DFT (PBEsol) predicts that WZnCa2O6 in #87 (in the Sr2ZnWO6 lattice) (remark: doubtful) has a directionally averaged hole effective mass (harmonic mean) of 6.503 m0.
r²SCAN0 gives palmierite-type Nb2Ba3O8 in #166 (under biaxial strain of +1% in the (0001) plane) a calculated E_gap of 7.20 eV.
PBEsol+DMFT predicts that epsilon carbide (Fe3C) (under biaxial strain of -2.25% in the (0001) plane) has a largest long-lived d-shell local moment in the paramagnetic state of 0.957 μ_B, a largest unscreened (instantaneous) d-shell local moment of 1.995 μ_B and an effective mass enhancement of 2.319.
DFT (PBEsol) gives Al3Cu5Ru4 in #156 a volume of 12.7 A^3/atom.
optB88-vdW gives ReSTe in #186 (remark: without LO-TO splitting) a highest-frequency Γ mode without LO–TO splitting of 367 cm-1.
TM gives W (-1% strain applied along the [110] axis) a mean density of states in a window of roughly ±0.2 eV centred on E_F of 0.421 states/eV per atom, a mean carrier speed at the Fermi energy of 8.032 10⁵ m/s, a strain energy of 2.451 meV per atom and a longitudinal stress in uniaxial tension (+) or compression (−) of -4.730 GPa.
PET-OMat-S (machine-learned potential) gives Mg8SeTe7 in Fmm2 (+1.5% biaxial strain in the (100) plane) a strain energy of 2.695 meV per atom and a mean biaxial stress (tension positive) of 0.852 GPa.
TPSS gives Pd3V in #69 (under biaxial strain of +2% in the (001) plane) a mean density of states in a window of roughly ±0.4 eV centred on E_F of 0.857 states/eV per atom and a max. atomic spin moment m_s of 0.992 μ_B.
HSE12 gives Sr2RuFeO6 in C2/m a magnetization M of 0.80 μ_B/atom.
r²SCAN+rVV10 gives cubic HfPbO3 in #221 (remark: doubtful) a directionally averaged hole effective mass (harmonic mean) of 0.498 m0.
DFT (PBEsol) gives delafossite AgAlO2 in R-3m a volume of 11.0 A^3/atom. In experiments on AgAlO2 (P63/mmc), the volume is 11.09 Å³/atom (diffraction).
TASK predicts that tetragonal PbO has a directionally averaged hole effective mass (harmonic mean) of 2.839 m0.
EAM (force field) predicts that Ni4Au in #71 has a bulk elastic modulus of 145 GPa.
SOGGA predicts that GaAg2Cd6 in #164 has a calculated E_gap of 0.00 eV.
MS-PBEl gives HgSiSe in #156 (at 1 gigapascals) a calculated E_gap of 0.00 eV.
DFT (PBEsol) predicts that Cu5NiPt4 in #123 (under biaxial strain of +2% in the (001) plane, other dimensions fixed) has a calculated E_gap of 0.00 eV.
DFT (r2SCAN) gives A15 AlNb3 (at 4.5 gigapascals) a volume of 17.0 A^3/atom.
DFT (PBEsol) gives alpha-AgGaO2 in R-3m (+1.6% uniaxial strain along [0001], other dimensions held) an electron effective mass m* of 0.31 m0.
PET-MAD-S 1.6 (machine-learned potential) gives CuAlBr4 in I-4 an elastic constant C44 of 12.77 GPa, a Poisson's ratio (Voigt–Reuss–Hill average) of 0.221, a polycrystalline P-wave velocity of 2.403 km/s, an isotropic aggregate V_S of 1.437 km/s and a θ_D from elastic constants of 153.2 K.
vdW-DF2 gives ErKO2 in #166 (+1.6% strain applied along the [0001] axis) (remark: doubtful: the cells may be in different spin or electronic states, so their differences needn't come from the stated change) a max. atomic spin moment m_s of 2.876 μ_B.
DFT (PBEsol) gives Cu4Pd in #71 a mean density of states in a window of roughly ±0.2 eV centred on E_F of 0.324 states/eV per atom, a modulus of rigidity (Hill average) of 53.87 GPa, a Hill Young's modulus E_H of 146.6 GPa, a Poisson's ratio (Voigt–Reuss–Hill average) of 0.361, a polycrystalline P-wave velocity of 4.982 km/s and an isotropic aggregate V_S of 2.327 km/s.
HISS gives CsVCl6 in R-3m (remark: doubtful) a directionally averaged hole effective mass (harmonic mean) of 1.955 m0.
evGW0@PBEsol predicts that MgHF in Pmn21 has an onset energy of strong light absorption (abs. coeff. 10/μm) of 8.843 eV, a reflectivity at 589 nm of 3.707 %, a real refractive index (589 nm) of 1.477, an imaginary refractive index (589 nm) of 0.000, a real refractive index (193 nm) of 1.614 and an imaginary refractive index (193 nm) of 0.000.
DFT (r2SCAN) gives Mn2Na3AsO6 in #12 an electron effective mass m* of 0.43 m0.
PBEsol+D3(BJ) gives HgCa2O2I2 in #12 a volume of 22.2 A^3/atom.
DFT (r2SCAN) predicts that InCu2Gd2 in #127 has an elastic constant C33 of 97.48 GPa, an elastic constant C44 of 50.20 GPa, a max. atomic spin moment m_s of 7.250 μ_B, a Poisson's ratio (Voigt–Reuss–Hill average) of 0.291, a polycrystalline P-wave velocity of 3.793 km/s and an isotropic aggregate V_S of 2.060 km/s. When it is measured, the ordered moment is 7 μB (for Gd, 2 K, saturation magnetisation per Gd).
DFT (LDA) gives Al2B2P3As in #156 (remark: doubtful) a mean density of states in a window of roughly ±0.2 eV centred on E_F of 0.084 states/eV per atom.
HSE03 gives ThK4O4 in #12 a θ_D from elastic constants of 250.9 K.
DFT (PBEsol) predicts that Pb2Sn2SSe3 in P4mm has a bulk elastic modulus of 54 GPa.
TASK gives Bi6S4Se2Te3 in #8 a calculated lowest direct bandgap of 1.131 eV.
GW (G0W0@HSE06) predicts that monoclinic Ag2CO3 (ε = +2% along [001], all other strain components zero) has a calculated E_gap of 2.92 eV. In experiments on unstrained Ag2CO3 (monoclinic, P21/m), the band gap is 2.5 eV.
hybrid DFT (HSE06) predicts that ZnNi8 in #139 (-1% strain applied along the [110] axis) has a mean density of states in a window of roughly ±0.2 eV centred on E_F of 0.234 states/eV per atom, a spin polarisation in the vicinity of the Fermi level of -8.67 % and a max. atomic spin moment m_s of 0.802 μ_B.